First-principles data

Crystal	Symmetry	System	Method	Calculated band gap [eV]	experiment
ZrWAlC	P-3m1, #164	0% unlike-species pairs, P3m1 ordering	DFT-PBE	0.00	-
SrCu2As2	P-3m1	-2.4% biaxial strain in the (0001) plane	DFT-r2SCAN	0.00	unstrained SrCu2As2 (I4/mmm): band gap 0 eV (a metal, no gap)
Mg3ZnSi2O8	R-3m	+0.8% biaxial strain in the (0001) plane	HSE06@PBE	5.30	-
zinc blende cadmium selenide	F-43m, #216	(111) in-plane biaxial strain of +1.5%, no out-of-plane cell relaxation	PBEsol0	1.68	unstrained CdSe (sphalerite, F-43m): band gap 1.7 eV (300 K, direct)